Simulation summary

With HSE06, we obtain for CdI2-type CoBr$_2$ a theoretical direct band gap of 3.54 eV. As measured, CoBr2 (P-3m1) has a band gap of 3.0 eV (film, 1 layer, scanning tunnelling spectroscopy).
Calculations on Ac1 As2 Bi1 (space group Pm, monoclinic) with r²SCAN+rVV10 yield a theoretical direct band gap of 0.55 eV and a theoretical band gap with SOC of 0.00 eV.
Calculations on S3 Se1 Tc2 (space group P-1, triclinic) with HSE06 yield a theoretical direct band gap of 1.41 eV and a theoretical band gap with SOC of 1.30 eV.
With HSE06, we obtain for C$_9$H$_9$N$_3$O$_5$ (space group P-1, triclinic) a theoretical direct band gap of 3.24 eV and a theoretical band gap with SOC of 3.24 eV.
Calculations on Al3 Cs2 F12 Li1 (space group R-3m, rhombohedral) with HSE06 yield a theoretical direct band gap of 9.72 eV and a theoretical band gap with SOC of 9.62 eV.
Calculations on Cu1 Nb1 O8 P2 (space group P2$_1$/m, monoclinic) with HSE06 yield a theoretical direct band gap of 1.30 eV and a theoretical band gap with SOC of 1.18 eV.
Calculations on Bi2 O1 Se2 (space group P4/nmm, tetragonal) with GW (G0W0 from r²SCAN) yield a theoretical direct band gap of 1.22 eV, a quasiparticle weight at the valence band maximum of 0.76, a CBM quasiparticle weight Z of 0.78, a theoretical band gap with SOC of 0.63 eV and a theoretical lowest direct bandgap including spin-orbit interaction of 0.63 eV.
Calculations on Bi3 O12 Sb1 W2 (space group P1, triclinic) with HSE06 yield a theoretical direct band gap of 3.06 eV, a theoretical band gap with SOC of 2.73 eV and a theoretical lowest direct bandgap including spin-orbit interaction of 2.98 eV.